C40 TaSi2: calculated and measured properties

### Density
| source | value | notes |
|---|---|---|
| measured | 9.08 g/cm³ | - |
| measured | 9.1 g/cm³ | ceramic, 298 K |
| measured | 9.14 g/cm³ | given as specific gravity |
| r²SCAN+rVV10 | 9.16 g/cm³ | calculated |
| r²SCAN | 9.11 g/cm³ | calculated |
| GGA-PBE | 8.948 g/cm³ | calculated |
| GGA-PBEsol | 9.165 g/cm³ | calculated |

### Poisson's ratio
| source | value | notes |
|---|---|---|
| measured | 0.1892 | single crystal, resonant ultrasound spectroscopy |
| PET-OMAD-S (machine-learned potential) | 0.213 | calculated |
| PET-OMat-S (machine-learned potential) | 0.212 | calculated |
| HSEsol | 0.187 | calculated |
| GGA-PBEsol | 0.195 | calculated |
| r²SCAN | 0.186 | calculated |
| HSE06 | 0.187 | calculated |

### Lattice constant c
| source | value | notes |
|---|---|---|
| measured | 6.565 Å | hexagonal |
| measured | 6.57 Å | hexagonal |
| measured | 6.55 Å | C40 |
| measured | 6.609 Å | hexagonal, reaction layer in SiC/Ta/SiC diffusion-bonded joint, X-ray diffraction |
| revPBE+D3 | 6.51 Å | calculated |
| PBE0 | 6.559 Å | calculated |
| LDA | 6.517 Å | calculated |
| vdW-DF-cx | 6.575 Å | calculated |
| GGA-PBE | 6.595 Å | calculated |
| GGA-PBEsol | 6.555 Å | calculated |
| vdW-DF2 | 6.672 Å | calculated |
| revPBE | 6.618 Å | calculated |
| B3LYP | 6.596 Å | calculated |
| SCAN | 6.527 Å | calculated |
| HSE06 | 6.513 Å | calculated |
| r²SCAN | 6.555 Å | calculated |
| HSE06+D3 | 6.484 Å | calculated |
| BEEF-vdW | 6.591 Å | calculated |